Calculated properties

Compound  Space group  Case  Functional  V/N [Å³/atom]  expt.
PbSnSeTe  Amm2  -1% (010) biaxial strain  rev-vdW-DF2  29.9  -
NbMoAl10  P312  -  r2SCAN-L  15.4  -
Lu2PbI2  R-3m  -  optB88-vdW  34.6  -
Cs2TlCl3  Immm  +1.5% biaxial strain in the (001) plane  LDA  36.1  -
Li3NbO4 (lithium orthoniobate)  I4/mmm  -1.5% (110) biaxial strain  vdW-DF2  9.5  unstrained Li3NbO4 (C2/m): volume = 9.48 Å³/atom (300 K, diffraction)
MgZr2Al  P4/mmm  -  PBEsol  20.3  -
BaRuP  P4/nmm  -  r2SCAN  27.4  -
Cs4RbCuO2Te  P4/mmm  -  PBEsol+U  35.4  -
YScPtPd  F-43m  -  optB86b-vdW  19.3  -
ZnSb2Te  R3m  -  rVV10  32.7  -
HfScTa2Ga2  Imma  -  r2SCAN  18.9  -
In2BiSb  P-4m2  -  PET-OMat-S (machine-learned potential)  38.4  -
InRhPdZn  F-43m  -  optB88-vdW  15.8  -
Ir2Au  Fd-3m  -  AM05  16.0  -
In2PBi  I-42d  -  r2SCAN  31.4  -
CsIO3 (cesium iodate)  R3m  -  PBEsol  19.7  volume = 20.37 Å³/atom (296 K, diffraction)
ZnAl2O4 spinel  Fd-3m  -1% biaxial strain in the (110) plane  MS-PBEl  9.5  unstrained ZnAl2O4 (Fd-3m): volume = 9.44 Å³/atom (diffraction)
La2Ru4SiGe3N2  Amm2  -  PET-OMat-S (machine-learned potential)  17.3  -
MoNi3  P63/mmc  -  LDA  11.2  MoNi3 (Pmmn): volume = 11.90 Å³/atom (diffraction)
LaAlTa2O8  P2/m  -  PBEsol  12.2  -
Mg6AgSn  P4/mmm  -  SevenNet-l3i5 (machine-learned potential)  21.7  -
HfCuAl  P-6m2  -  r2SCAN+rVV10+SOC  16.1  -
VPtAl2  P4/mmm  -  r2SCAN-L  14.2  -
Rb2TeCl6 (rubidium hexachlorotellurate)  I4/m  -  LDA  27.1  Rb2TeCl6 (Fm-3m): volume = 29.66 Å³/atom (diffraction)
Ga3NSbAs  Cc  -  r2SCAN  20.0  -
Rb3TlCl4  I4/mmm  -1.5% (100) biaxial strain  r2SCAN+SOC  34.3  -
RbRaF6  Pm-3  uniaxial [001] strain of +1%  r2SCAN+SOC  17.4  -
Rb2Li2TeSe  Imma  -1% uniaxial strain along [001]  PET-OMat-S (machine-learned potential)  30.1  -
In3BO3  P63/m  -  PBEsol  16.7  -
As2OSeS  P1  -  rVV10  22.0  -
B2 RhIn  -  -1.6% (110) biaxial strain  r2SCAN  16.2  unstrained RhIn (Pm-3m): volume = 16.32 Å³/atom (diffraction)
ordered HgSn0.5Si0.5As2  I-4  +2% (001) biaxial strain  LDA  25.8  -